With r²SCAN+D3(BJ)-ATM, we obtain for Sc$_{2}$O$_{2}$IBr (space group C2/m, no. 12) a ΔE$_{f}$ of -3.0 eV/atom.
Calculations on Nb$_{5}$Cu (space group P4/mmm, no. 123) with PET-OMat-S (machine-learned potential) yield a volume of 17 A^3/atom.
With HSE12, we obtain for Al$_{2}$BP$_{3}$ (space group I-4m2, no. 119) a computed direct gap E$_{g}$,dir of 2.146 eV.
With r2SCAN, we obtain for SrHfIr2Al (space group I-4m2, #119) a volume of 21 A^3/atom.
Experimentally, unstrained VPt (P4/mmm) has a volume of 14.08 Å³/atom (diffraction). With HSE06, we obtain for B19 VPt (space group Pmma) (+1.5% uniaxial strain along [001]) a volume of 14 A^3/atom.
Calculations on Zr$_{3}$SSe$_{5}$ (space group P3m1, no. 156) (external pressure of 4 GPa) with LDA (remark: without LO-TO splitting) yield an ω$_{max}$(Γ) of 332 cm^-1.
Calculations on Cr$_{2}$CSn (space group P6$_{3}$/mmc, no. 194) (at the lattice parameters of V$_{2}$CSn) with MS1 yield a net magnetization of 0.8 μB/atom.
Calculations on PdAgC$_{2}$ (space group R-3m, no. 166) with r2SCAN yield a N(E) within ~0.2 eV of E$_{F}$ of 0.467 states/eV per atom, an average v$_{F}$ of 3.874 10⁵ m/s, a Drude plasma energy ħω_p averaged over directions of 4.297 eV, a ħω_p,ab of 4.621 eV, a c-axis Drude plasma frequency of 3.563 eV and a product of resistivity and electron mean free path, averaged over directions of 12.96 10⁻¹⁶ Ω m².
With r2SCAN, we obtain for Pt$_{4}$AuCuSn$_{2}$ (space group Amm2, no. 38) (at the lattice parameters of Ni$_{4}$AuCuSn$_{2}$) an electron-phonon coupling strength λ of 0.333 and an electronic mean free path ℓ at room temperature of 12.34 nm.
With PBEsol, we obtain for Li2B2STe2Se (space group C2) a ΔE$_{f}$ of -0.4 eV/atom.
With r2SCAN, we obtain for Ba$_{2}$H$_{3}$Br (space group P-3m1, no. 164) (+3% [11-20]/[1-100] shear strain) (remark: without LO-TO splitting) an ω$_{max}$(Γ) of 912 cm^-1.
With MACE-MPA-0+D3(BJ) (machine-learned potential), we obtain for YBiO2I2 (space group P4mm) an elastic stiffness coefficient c$_{44}$ of 14.06 GPa and a Poisson's ratio ν$_{H}$ in the Hill approximation of 0.231.
With PBEsol, we obtain for Ca3Se2Te (space group P-3m1) a low-frequency dielectric constant of 12.
With r2SCAN, we obtain for Mg2Zn3S4Se (space group R3m) (remark: doubtful) a Tr(κ$_{L}$)/3 at room temperature of 12.77 W/(m K), a lattice thermal conductivity in the c direction at room temperature of 6.811 W/(m K) and a κ$_{l}$,avg (300 K, no isotope scattering) of 13.41 W/(m K).
Calculations on Mn$_{2}$InGa$_{2}$ (space group Cmmm, no. 65) with r2SCAN (remark: not the ground state; doubtful; without LO-TO splitting) yield an ω$_{max}$(Γ) of 234 cm^-1.
With OFR2, we obtain for BiIn$_{2}$SbTe$_{6}$ (space group Cm, no. 8) a N(E) within ~0.2 eV of E$_{F}$ of 0.100 states/eV per atom.
Calculations on Zr$_{2}$AgAl (space group P4/mmm, no. 123) with HISS yield a lowest optical-branch frequency at the BZ center (negative for an imaginary mode) of 111.5 cm^-1.
With PBEsol, we obtain for Y$_{3}$InAg$_{2}$ (space group P-3m1, no. 164) a volume of 24 A^3/atom.
Calculations on MgSiS$_{3}$ (space group R-3, no. 148) with rVV10 yield an electron effective mass of 0.51 m_0.
With r2SCAN, we obtain for NbMo$_{3}$ (space group Immm, no. 71) a computed E$_{gap}$ of 0.0 eV.
Calculations on Si3GeCl8 (space group Pm) with HSE06+D3 yield a computed E$_{gap}$ of 2.9 eV.
Calculations on Mg$_{2}$Hg$_{4}$Se$_{5}$S (space group Cm, no. 8) ((100)-plane biaxial strain: +1.5%) with r2SCAN yield a volume of 28 A^3/atom.
With HSE06, we obtain for Ag$_{2}$CaSnS$_{4}$ (space group I-42m, no. 121) a computed E$_{gap}$ of 2.2 eV.
Calculations on BaHfP$_{2}$O$_{8}$ (space group P-3m1, no. 164) with HSE06 yield a computed E$_{gap}$ of 6.3 eV.